First-principles data

r²SCAN+rVV10 predicts that monoclinic In<sub>2</sub>Zr<sub>3</sub>Te<sub>6</sub> in C2/m has an average volume per atom of 31 Å³/atom. r2SCAN predicts that SrTe2 in I4/mcm has a crystal density of 5.39 g/cm³, a decomposition energy (negative if stable) of 22 meV atom⁻¹ and a cohesive energy of 3.45 eV per atom. r²SCAN+U predicts that orthorhombic FeUO<sub>4</sub> in Pca2<sub>1</sub> has a calculated smallest valence-to-conduction band separation at the same k-point of 0.67 eV. r²SCAN+rVV10 gives RbBS2 in R-3c a shear modulus of 5 GPa and a Young's modulus E of 14 GPa. r2SCAN predicts that monoclinic Th<sub>3</sub>Pd<sub>2</sub>Si<sub>4</sub> in C2/m has an average volume per atom of 21 Å³/atom. r2SCAN gives the A15 V<sub>3</sub>Ir (210) surface a surface energy σ of 3.2 J/m². r²SCAN+rVV10 predicts that orthorhombic TiSe in Pnma has an average volume per atom of 17 Å³/atom. As measured, it has a volume of 17.56 Å³/atom (diffraction). r2SCAN gives the trigonal BaSrCa<sub>2</sub>Si<sub>2</sub>O<sub>8</sub> (0001) surface in P-3 (remark: may be polar) a surface energy σ of 1.7 J/m². r2SCAN predicts that antiperovskite Co<sub>3</sub>SnC in Pm-3m has a compression modulus of 220 GPa. r2SCAN predicts that α-ZrSi in Pnma has a magnetic moment per atom of 0.0 μ_B/atom. r2SCAN gives the (001) surface of LaFe9Si4 in I4/mcm a surface energy σ of 1.8 J/m². r²SCAN+U gives Sr3V2O7 in I4/mmm a crystal density of 5.29 g/cm³.